Computed values

A-type yttrium oxide / DFT-PBEsol (remark: without LO-TO splitting) / highest Γ-point phonon frequency: 505 cm^-1 [measured: Y2O3 (Ia-3): highest zone-centre phonon 592 cm⁻¹ (powder, Raman)]
TaNbMo2Co8 in P3m1, No. 156, -1% uniaxial deformation along [1-100] / DFT-PBEsol / density of states N(E) averaged over approximately EF ± 0.4 eV: 1.471 states/eV per atom / electron spin polarization in an energy window around EF: -2.88 % / highest spin moment of any atom: 0.174 μB / strain energy per atom: 1.431 meV/atom / tension-positive uniaxial stress: -3.838 GPa
ZrTiO4 in Cmmm, +1.6% biaxial strain in the (100) plane, other dimensions held / DFT-PBE / lowest optical-branch frequency at the BZ center (negative for an imaginary mode): -264.7 cm^-1 / direction-averaged optical dielectric constant: 6.513 / polarization-averaged long-wavelength refractive index: 2.552 [measured: ZrTiO4 (Pbcn): refractive index 2.2 (film, at 500 nm)]
IrAgGa6 in P-6m2, No. 187, at 4 GPa / SCAN / density of states N(E) averaged over approximately EF ± 0.2 eV: 0.346 states/eV per atom
ZrSnO4 in C2, No. 5, (001) biaxial strain, ε = +1.5% / DFT-PBE / calculated Eg (direct): 2.699 eV
Ge3C in P3m1, No. 156 / DFT-PBEsol / formation energy: 0.57 eV per atom
TiRuSi2 in P4/mmm, No. 123 / DFT-PBE / theoretical density: 6.210 g/cm^3 / nearest-neighbor distance averaged over all atoms: 2.660 Å / cell parameter a: 3.885 Å / lattice constant c: 3.633 Å / average distance from the Ru site to its 12 nearest neighbors: 2.689 Å
PdHfO3 in R-3 / DFT-r2SCAN / density of states N(E) averaged over approximately EF ± 0.2 eV: 1.104 states/eV per atom